First-principles data

AlSiS (R-3m) by r²SCAN+rVV10 => volume 21.4 Å³/atom
AlSiTe (R-3m, No. 166) by rev-vdW-DF2 => volume 27.2 Å³/atom
Zn3SeTeS (Cc, No. 9) by PBEsol => volume 22.9 Å³/atom
orthorhombic NiGe (Pnma, No. 62), -1.5% uniaxial strain along [010] by SevenNet-0 (machine-learned potential) => volume 13.6 Å³/atom [measured: unstrained NiGe (Pnma): volume 13.40 Å³/atom (diffraction)]